Calculated properties

Compound; Space group; System; Theory; Result; measured
yttrium nickel borocarbide (YNi2B2C); I4/mmm; -; DFT-r2SCAN; volume per atom 10.7 Å³ per atom; -
cubic caesium tin chloride; -; r2SCAN+rVV10 optimized structure; DFT-HSE06; computed smallest direct band-gap energy Eg,dir 1.14 eV; band gap 2.83 eV (cubic perovskite, powder, 300 K, UV-visible diffuse reflectance)
elemental rhodium (Rh); -; -; optB86b-vdW; "sound velocity, longitudinal 6.31 km s⁻¹; transverse elastic wave velocity 3.61 km s⁻¹; Debye temp. 496 K"; longitudinal speed of sound 6190 m/s (fcc, 293 K), transverse speed of sound 3470 m/s, Debye temperature 512 K (compiled low-temperature limit)
URu2Si2; I4/mmm; -; revPBE+D3; volume per atom 15.8 Å³ per atom; volume 16.32 Å³/atom (diffraction)
LBO (LiB3O5); Pna21; -; BLYP; volume per atom 9.4 Å³ per atom; volume 9.06 Å³/atom (298 K, diffraction)
zero-dimensional perovskite Cs4PbBr6; R-3c; -; DFT-PBE; computed band gap 3.91 eV; optical gap 3.6 eV (powder, 295 K, diffuse reflectance)
K2EuSiSe5; P21/c; -; DFT-PBE; m_spin(Eu) 6.79 Bohr magnetons; -
LaB6; Pm-3m; -; LAK; formation energy from the elements -0.59 eV atom⁻¹; formation enthalpy -400 kJ/mol, or -0.592 eV/atom (cubic hexaboride)
chromous orthosilicate (Cr2SiO4); Fddd; -; SCAN; computed band gap 2.53 eV; -
alpha-manganese monoarsenide; P6_3/mmc; -; DFT-r2SCAN; volume per atom 17.4 Å³ per atom; MnAs (Pnma): volume 16.73 Å³/atom (diffraction)
BaGa4Se7; Pc; -; optB86b-vdW; volume per atom 26.5 Å³ per atom; volume 26.01 Å³/atom (93 K, diffraction)
rock-salt ScN; Fm-3m; -; AM05; lattice constant a 4.466 Å; a = 4.505 Å (NaCl type)